Crystal, Space group, System, Theory, Energy of formation [eV per atom], experiment
CsHf2Zr2N5, R-3m, -, r²SCAN, -1.65, -
Ge₂Mg₃Nb₂O₁₂, "P1̄, no. 2", -, r²SCAN+U, -2.63, -
Al₇Na₂P₉Zn₂, "P3m1, no. 156", -, r²SCAN+rVV10, -0.65, -
NaCaPt6Au2B2, P6/mmm, -, r²SCAN, -0.59, -
ScTe₄Zn₂, "P3̄m1, no. 164", -, r²SCAN+rVV10, -0.71, -
Ti6Ge5, Ibam, -, r²SCAN, -0.71, "formation enthalpy = -771.1 kJ/mol, or -0.7265 eV/atom (powder, 298 K, Knudsen effusion mass spectrometry)"
Al₂GaSe₃, "C2/c, no. 15", -, r²SCAN+D4, -0.79, -
Ti6O7, P43212, -, r²SCAN, -2.81, -
Hf2Zr4Pb2SnC4, P-6m2, -, r²SCAN, -0.83, -
Au₃CsGa₃Zr₂, "P6̄m2, no. 187", no spin, r²SCAN+rVV10, -0.54, -
GeMgOsRu₂Si₃, "P1̄, no. 2", -, r²SCAN, -0.46, -
Pt₁₀Rh₂₃Ta₇, "P6̄m2, no. 187", -, PBEsol, -0.45, -
copper tetracyanonickelate, "Cmcm, no. 63", -, r²SCAN+rVV10, 0.38, -
Ni₅Ta, "F4̄3m, no. 216", -, r²SCAN, -0.21, -
rock salt thorium monocarbide, -, -, r²SCAN, -0.41, "formation enthalpy = -29.6 kcal/mol (single crystal, 298 K)"
Ag3TaO4, C2/c, -, r²SCAN, -1.43, -